Calculated properties

According to LDA, a two-dimensional crystal of In6Ga2Se3S5 (remark: doubtful) has an electron affinity of 4.7 eV.
According to HSE06@PBE, the (11-20) facet of GaAlO3 (#161) (7.4 Å film) has an electron affinity of 4.6 eV.
At the r2SCAN level, the (100) facet of BaSeO3 (#11) (8.9 Å film) shows an electron affinity of 0.8 eV.
At the PBEsol level, the (010) surface of Sr3P4 (Fdd2) (4.3 Å film) shows an electron affinity of 1.9 eV.
At the rSCAN level, a two-dimensional crystal of alpha-GeSe (#62) (4 layers) shows an electron affinity of 3.8 eV. Experimentally, GeSe (Pnma) has an electron affinity of 4.27 eV (ionisation energy less the band gap).
According to PBE, a two-dimensional crystal of TiSSe (#186) (2 layers) (remark: doubtful) has an electron affinity of 5.9 eV.
According to rev-vdW-DF2, a two-dimensional crystal of AlB5N6 (#8) (2 layers) (remark: doubtful) has an electron affinity of 3.1 eV.
At the PBEsol+D3(BJ) level, a sheet of Ga3Se2S (Cm) (1 layer) (remark: doubtful) shows an electron affinity of 4.0 eV.
At the PBEsol level, the (11-20) facet of Mg2AsCl (#160) (8.7 Å film) shows an electron affinity of 4.4 eV.
At the r2SCAN+rVV10 level, the (11-20) surface of WMoN2 (P3m1) (5.8 Å film) shows an electron affinity of 4.1 eV.
At the PBE level, the (110) facet of BC8 Sn (8.4 Å film, hydrogen-capped) shows an electron affinity of 4.5 eV.
At the PBE level, the (11-20) facet of InGaAlN3 (#156) (6.6 Å film) shows an electron affinity of 4.3 eV.
At the rev-vdW-DF2 level, the (100) facet of In2AsSb (#31) (6.8 Å film) shows an electron affinity of 4.5 eV.
At the r2SCAN+D3(BJ) level, a two-dimensional crystal of InSbSeTe2 (#160) (1 layer) shows an electron affinity of 4.9 eV.
According to HSE06@PBE, the (11-20) facet of GaAlP2 (#156) (11.5 Å film) has an electron affinity of 3.8 eV.
According to PBE, a neutral aluminum-on-gallium antisite (Al_Ga) in a sheet of InGa2Al3Te6 (36-atom cell) (remark: doubtful) has an electron affinity of 3.4 eV.